Calculated properties

Task: estimate the PET-OMAD-S (machine-learned potential) result for Pb3Zn2S5 (lead zinc sulfide) (space group No. 12).
Answer: Voigt–Reuss–Hill shear modulus 16.66 GPa, Young's modulus E in the Hill approximation 42.31 GPa, Voigt-Reuss-Hill Poisson ratio ν_VRH 0.270, polycrystalline P-wave velocity 2.904 km/s, transverse acoustic velocity vT in polycrystalline form 1.629 km/s and ΘD (elastic) 186.8 K

Q: What does HSE06 give for CdLa3O (cadmium lanthanum oxide) (space group No. 221) (-1% [110] uniaxial strain) (remark: without LO-TO splitting)?
A: The highest optical phonon frequency at Γ is 344 cm^-1.

Q: What does r2SCAN give for intermetallic ScHfIrPd (space group No. 216)?
A: The electron-phonon resistivity at 300 K is 23.5 μΩ-cm.

Q: What does r2SCAN give for ordered LiCl0.5Br0.5 (space group No. 115)?
A: The wavenumber of the lowest-lying optical phonon at the Brillouin zone centre (negative if imaginary) is 89.06 cm^-1, the mean electronic dielectric constant ε∞ is 2.537, the orientationally averaged refractive index in the long-wavelength limit is 1.593 and the birefringence (ne − no) is -0.001.

Q: What does r2SCAN give for AgCu2SbTe4 (space group No. 121)?
A: The density of states within about 0.2 eV of the Fermi energy is 0.167 states/eV per atom.

Q: What does HSE06 give for HgCd4Se4Te (space group No. 44)?
A: The D_calc is 5.996 g/cm3, the mean NN distance is 2.685 Å, the lattice parameter a is 4.415 Å, the length of lattice vector b is 4.415 Å, the c is 31.08 Å and the average Cd-site bond length (4 nearest neighbors) is 2.705 Å.

Task: estimate the HSE06 result for WC-type tungsten mononitride.
Answer: volume per atom 10.0 Å^3/atom
Experimentally, WN (P-6m2) has a volume of 10.23 Å³/atom (diffraction).

Task: estimate the PBEsol result for ZnCdSn3O8 (space group Cm) (+1% uniaxial strain along [010]).
Answer: volume per atom 13.1 Å^3/atom

Q: What does rVV10 give for PtPdTe3S (space group No. 156)?
A: The E_form is -0.31 eV/atom.

Task: estimate the optPBE-vdW result for intermetallic AuInSn (space group No. 46) (remark: without LO-TO splitting).
Answer: highest optical phonon frequency at Γ 124 cm^-1

Task: estimate the PBEsol result for InCuTe2 (indium copper telluride) (space group No. 113) (lattice fixed to that of ScCuTe2).
Answer: calculated energy gap 0.00 eV
In the lab, unstrained InCuTe2 (I-42d) shows a band gap of 0.96 eV (approximate).

Task: estimate the HSE06 result for CdZn3S2Se2 (space group No. 6) (remark: without LO-TO splitting).
Answer: highest optical phonon frequency at Γ 315 cm^-1

Task: estimate the AK13 result for CaZn3SeTe3 (space group R3m).
Answer: calculated energy gap 2.47 eV

Task: estimate the PET-OMat-S (machine-learned potential) result for B19 TiPd (space group No. 51).
Answer: volume per atom 15.7 Å^3/atom
In experiments on TiPd (Pm-3m), the volume is 16.08 Å³/atom (diffraction).

Q: What does HSE12 give for Cu3In2 (space group P-3m1)?
A: The density of states within about 0.2 eV of the Fermi energy is 0.207 states/eV per atom.

Q: What does SG4 give for Ba2NI (space group R-3m)?
A: The conduction-band effective mass is 0.52 m0.

Task: estimate the PET-OMat-S+D3(BJ) (machine-learned potential) result for ordered In0.25Ga0.75N (space group No. 25) (at 4 GPa).
Answer: volume per atom 12.2 Å^3/atom

Task: estimate the MACE-MPA-0 (machine-learned potential) result for ordered Cd0.8Zn0.2Se (space group No. 166) (remark: without LO-TO splitting).
Answer: highest optical phonon frequency at Γ 153 cm^-1

Task: estimate the rVV10 result for OsC4O4 (space group No. 72) (remark: without LO-TO splitting).
Answer: highest optical phonon frequency at Γ 2095 cm^-1

Task: estimate the PBEsol result for magnesium boronitride (Mg3BN3) (space group No. 123) (-1% [001] uniaxial strain) (remark: without LO-TO splitting).
Answer: highest optical phonon frequency at Γ 1752 cm^-1

Q: What does MACE-MPA-0 (machine-learned potential) give for silver tantalate (AgTaO3) (space group No. 167)?
A: The volume per atom is 12.5 Å^3/atom.
When AgTaO3 (R3c) is measured, the volume is 12.10 Å³/atom (diffraction).

Q: What does LDA give for CaZn2GaAl (space group Imm2)?
A: The E_form is -0.38 eV/atom.

Task: estimate the PBEsol result for intermetallic La2Au3Ga (space group No. 25).
Answer: E_form -0.81 eV/atom

Q: What does r2SCAN+D3(BJ)-ATM give for lanthanum orthoniobate (LaNbO4) (space group No. 13)?
A: The E_form is -3.44 eV/atom.

Task: estimate the r2SCAN result for intermetallic Sc2Ru3Ni (space group No. 166).
Answer: ρλ product along [001] 71.29 10⁻¹⁶ Ω m²

Task: estimate the PBEsol result for AgGaGeO4 (space group No. 82).
Answer: volume per atom 14.6 Å^3/atom

Q: What does MACE-MPA-0 (machine-learned potential) give for intermetallic FeBi2 (space group No. 58) (remark: doubtful: it relaxed to a cell whose proportions differ from the given one's by over 8%)?
A: The E_form is 0.26 eV/atom.

Q: What does r2SCAN+SOC give for CsBiN (cesium bismuth nitride) (space group No. 12) (+2% (010) biaxial strain, out-of-plane dimension fixed)?
A: The density of states within about 0.2 eV of the Fermi energy is 0.593 states/eV per atom, the strain energy per atom is 2.296 meV/atom and the avg. in-plane stress (+ = tension) is 0.445 GPa.

Task: estimate the r2SCAN result for intermetallic MnPdNi2 (space group No. 123).
Answer: magnetic moment 1.37 μB per atom

Task: estimate the PET-MAD-S 1.6+D3(BJ) (machine-learned potential) result for hexagonal cadmium(II) telluride.
Answer: volume per atom 34.6 Å^3/atom
Experimentally, CdTe (F-43m) has a volume of 34.01 Å³/atom (diffraction).

Task: estimate the SevenNet-l3i5 (machine-learned potential) result for intermetallic MgScCu4 (space group No. 216) (+1% [111] uniaxial strain).
Answer: strain energy per atom 0.523 meV/atom and σ_uniaxial (tensile > 0) 1.143 GPa

Q: What does GFN1-xTB (tight binding) give for GaAl2PAs2 (space group No. 119)?
A: The K0 is 65 GPa.